DFT results

When ScTaP2 (P4/mmm) (on the lattice of ScZrP2) is calculated with OFR2, the calculated band-gap energy is 0.00 eV. We ran MACE-MPA-0 (machine-learned potential) on orthorhombic Zr3Pd4Si4 (Immm) and found that its ΔHf is -0.89 eV atom⁻¹. We ran r2SCAN on monoclinic indium oxide (C2/m) and found that its minimum distance from O to its nearest neighbors is 2.085 Å and its longest O bond length in the first coordination shell is 2.395 Å. When Sr2AuO2I (R-3m) is calculated with AM05 (remark: doubtful: it includes the strain energy of another functional's geometry), the ΔHf is -1.88 eV atom⁻¹. We ran HSEsol on full-Heusler MnCo2Sn (+1% biaxial strain in the (111) plane) and found that its calculated band-gap energy is 0.00 eV. When rhombohedral Cr2Ir2C (R-3m) is calculated with vdW-DF2, the density of states within about 0.2 eV of the Fermi energy is 0.908 states/eV per atom. When tetragonal BaPbSe3 (I4/mcm) is calculated with HSE06 (remark: doubtful: it includes the strain energy of another functional's geometry), the ΔHf is -1.06 eV atom⁻¹. When trigonal Sn4TeS7 (P3m1) (+1.5% biaxial strain in the (0001) plane) is calculated with r²SCAN+rVV10, the calculated minimum direct band gap is 1.195 eV. When tetragonal MgHgSn2As4 (I-4) is calculated with PBEsol+D3 (remark: doubtful: it includes the strain energy of another functional's geometry), the ΔHf is -0.14 eV atom⁻¹. We ran GW (G₀W₀@r²SCAN) on rhombohedral Ba2BiBr (R-3m) and found that its calculated band-gap energy is 1.84 eV. We ran PBEsol+D3(BJ) on cubic Cu4Al (P213) (remark: doubtful) and found that its density of states within about 0.4 eV of the Fermi energy is 0.308 states/eV per atom. When TiFe2Al (P4/mmm) (-0.75% biaxial strain in the (100) plane) is calculated with EAM (force field), the lowest zone-centre optic mode frequency (negative when imaginary) is 171.6 cm-1. When cubic Ag7Cu (Fm-3m) is calculated with HSE06 (remark: doubtful: it includes the strain energy of another functional's geometry), the ΔHf is 0.06 eV atom⁻¹. When cubic Ba2CdSeO6 (Fm-3m) is calculated with LDA (remark: doubtful: it includes the strain energy of another functional's geometry), the ΔHf is -2.11 eV atom⁻¹. We ran PET-OMat-S (machine-learned potential) on Mn4Fe2GaSn (Pmmm) and found that its ΔHf is 0.02 eV atom⁻¹. When monoclinic In5P2N2Sb (C2) is calculated with MACE-MPA-0 (machine-learned potential) (remark: without LO-TO splitting), the ω_max(Γ) is 426 cm-1. We ran r2SCAN on hexagonal LaFe3Ge2 (P63/mmc) (no spin) and found that its calculated band-gap energy is 0.00 eV. When monoclinic Mn2PtNi6 (C2/m) is calculated with SevenNet-0 (machine-learned potential), the ΔHf is -0.12 eV atom⁻¹. When Ti4GaC3 MAX phase is calculated with r2SCAN, the a is 3.083 Å, the cell parameter along the c axis is 23.19 Å, the crystallographic density Dx is 5.169 g/cm^3, the average nearest-neighbor distance ⟨dNN⟩ is 2.194 Å, the minimum distance from Ga to its nearest neighbors is 2.822 Å and the longest Ga bond length in the first coordination shell is 3.083 Å. Measurements on it find a = 3.06 Å (MAX phase). We ran HSE06 on Pt7Ni (Fm-3m) (-3% uniaxial strain along [111]) and found that its calculated band-gap energy is 0.00 eV. We ran PBEsol on MgCrF5 (C2/c) (remark: doubtful) and found that its average electron effective mass is 2.35 m_e. When CsCl-type ScAg is calculated with r2SCAN, the a is 3.418 Å, the crystallographic density Dx is 6.357 g/cm^3 and the average nearest-neighbor distance ⟨dNN⟩ is 2.960 Å. When it is measured, a = 3.412 Å (experimental lattice constant quoted from earlier work). When tetragonal Au2CuIn (P4/mmm) (on the lattice of Ni2CuIn) is calculated with r2SCAN, the 589 nm reflectivity is 84.47 %, the 589 nm refractive index is 0.571, the k at 589 nm is 3.500, the 193 nm refractive index is 1.558 and the k at 193 nm is 1.461. When W4Cr3ReSn4 (Amm2) is calculated with PET-OMat-S (machine-learned potential), the lowest zone-centre optic mode frequency (negative when imaginary) is 54.13 cm-1.